DFT results

antifluorite Rb2Se in Fm-3m, (211)-oriented surface by r²SCAN+rVV10 => surface energy γ 0.35 J/m^2
Zr2TiSi2 in P4/mbm by DFT-r2SCAN => shear elastic modulus 99 GPa, Young modulus 241 GPa
Ag4TeO5 in C2/c by DFT-HSE06 => calculated E_g (direct) 1.00 eV
TiO2 in Imma by r²SCAN+U => mean atomic volume 16.8 Å³ per atom; vs lab value: TiO2 (P42/mnm): volume = 10.40 Å³/atom (diffraction)
Dy2Ru2GaSi3 in P21/m by DFT-r2SCAN => density ρ 7.95 g/cm³, energy above the convex hull of competing phases 21 meV atom⁻¹, total DOS at the Fermi energy 0.34 per eV per atom
CoNi3Pt2 in C2/m by DFT-r2SCAN => maximum local magnetic moment 2.07 μ_B, magnetization 0.78 T, abs((N_↑ − N_↓)/(N_↑ + N_↓)) at E_F 64 %, energy change from FM to the most stable non-FM ordering 31 meV per magnetic atom
CaMn2O4 in Pbcm by r²SCAN+U => mean atomic volume 10.9 Å³ per atom; vs lab value: volume = 10.89 Å³/atom (293 K, diffraction)
Ca6Ag2SnTe3 in C2/m by r²SCAN+rVV10 => shear elastic modulus 18 GPa, Young modulus 45 GPa
CaCu3Ti4O12 in Im-3 by DFT-r2SCAN => maximum local magnetic moment 0.64 μ_B, magnetization 0.00 T, energy change from FM to the most stable non-FM ordering -6 meV per magnetic atom; vs lab value: ordered moment = 1 μB (perovskite-like, powder, for Cu, neutron diffraction)
Sr6Sn2O in P21/c by DFT-r2SCAN => density ρ 4.38 g/cm³, energy above the convex hull of competing phases 68 meV atom⁻¹, cohesive energy E_c 3.35 eV atom⁻¹
InGeAsO6 in P-31c by DFT-r2SCAN => ε_∞ (r2SCAN) 3.91
GaSi3C3N in Pmm2, (122) surface by DFT-r2SCAN => surface energy γ 2.82 J/m^2
MnU4N8 in P-1 by DFT-r2SCAN => E_form -1.35 eV atom⁻¹
Ba4Zn2O in P4/nmm by DFT-r2SCAN => density ρ 4.24 g/cm³, energy above the convex hull of competing phases 147 meV atom⁻¹, cohesive energy E_c 2.75 eV atom⁻¹, total DOS at the Fermi energy 0.63 per eV per atom
BaCu9Al2 in I41/amd by DFT-r2SCAN => net magnetization 0.00 μB per atom
Co2Ni in Pnma by DFT-r2SCAN => net magnetization 1.46 μB per atom